Formula & Space group & Case & Method & Remark & Result & expt. \\
\hline
HgAl4P4Te & R3m & - & r2SCAN & - & formation energy -0.55 eV/atom & - \\
NiAgCu5 & R3m, #160 & +1% biaxial strain parallel to (0001) & EAM (force field) & - & volume 12.9 Å³/atom & - \\
Ba2SrCdTe4 & Imma & Imma order with 62% unlike pairs & LDA & doubtful: it includes the strain energy of another functional's geometry & formation energy -1.33 eV/atom & - \\
scrutinyite (PbO2) & - & ε_[100] = -1.6%, uniaxial & LDA & doubtful: it relaxed to a cell whose proportions differ from the given one's by over 8% & volume 13.1 Å³/atom & unstrained PbO2 (Pbcn): volume 13.49 Å³/atom (diffraction) \\
C14H9I & Pnma & - & HSE06+D3(BJ) & - & volume 11.1 Å³/atom & volume 11.48 Å³/atom (293 K, diffraction) \\
Sn7C3 & Cm & - & PBEsol & - & theoretical band gap 0.00 eV & - \\
SrCu2AsF8 & P-1, #2 & - & PBEsol & - & magnetic moment 0.08 μB/atom & - \\
A15 Mo3Si & Pm-3n, #223 & -3% biaxial strain parallel to (001) & PBEsol & doubtful & density of states within about 0.2 eV of the Fermi level 0.481 states/eV per atom & - \\
K3Na2AuO2Te & P-4m2, #115 & -1% biaxial strain parallel to (001) & HSE06 & - & theoretical band gap 2.65 eV & - \\
In3Ga4BSb8 & P3m1 & - & PBEsol & - & volume 29.4 Å³/atom & - \\
RuAs4 & C2221, #20 & - & r2SCAN & - & theoretical smallest direct gap 0.693 eV & - \\
FeB-type MnB & Pnma & +1.5% biaxial strain in the (010) plane, other dimensions held & PBEsol+DMFT & - & largest lasting moment of a d shell in the paramagnet 1.367 μB; largest instantaneous moment of a d shell 2.314 μB; mass enhancement of the quasiparticles 3.208 & - \\
D019 Ni3Sn & - & P = 4 GPa & LAK & - & density of states within about 0.2 eV of the Fermi level 0.564 states/eV per atom & - \\
Co4PtPd2Ni3 & P4mm & at 5 GPa & EAM (force field) & - & volume 11.9 Å³/atom & - \\
TeO2H2 & P4/mmm, #123 & - & rev-vdW-DF2 & - & reflectance at 589 nm 1.006 %; refractive index at 589 nm 1.141; extinction coefficient at 589 nm 0.162; refractive index at 193 nm 1.190; extinction coefficient at 193 nm 0.492 & - \\
BaLaAlO4 & I4mm, #107 & - & PBEsol & - & electron effective mass 0.60 m_e & - \\
RuCu3Al6 & P3m1 & - & PBEsol & without LO-TO splitting & highest zone-center phonon 392 cm-1 & - \\
HfSn3O8 & P2, #3 & P = 12 GPa & mBJ & doubtful & hole mass (harmonic mean over directions) 2.894 m_e & - \\
ScCr2AlO6 & R3, #146 & - & LDA+U & - & electron effective mass 2.27 m_e & - \\
KLi2IrH6 & P-3m1 & - & SG4 & - & shear modulus (Hill average) 10.12 GPa; Young's modulus (Hill average) 26.30 GPa; elastic constant C11 53.47 GPa; elastic constant C12 9.92 GPa; elastic constant C13 -1.22 GPa & - \\
Mg4Sn3GeAs8 & P1, #1 & - & TPSS & - & hole mass (harmonic mean over directions) 0.207 m_e & - \\
NpFe2 & Fd-3m, #227 & - & PET-OMat-S (machine-learned potential) & - & formation energy 0.07 eV/atom & - \\
VCo5Cu2 & I4/mmm, #139 & - & SevenNet-0 (machine-learned potential) & - & formation energy 0.01 eV/atom & - \\
LuScGa2O6 & P-3, #147 & - & r2SCAN & - & density 6.618 g/cm³; mean distance to the nearest neighbour 1.980 Å; lattice constant a 5.833 Å; lattice constant c 11.63 Å; mean distance from the Lu site to its first shell of neighbours 2.267 Å & - \\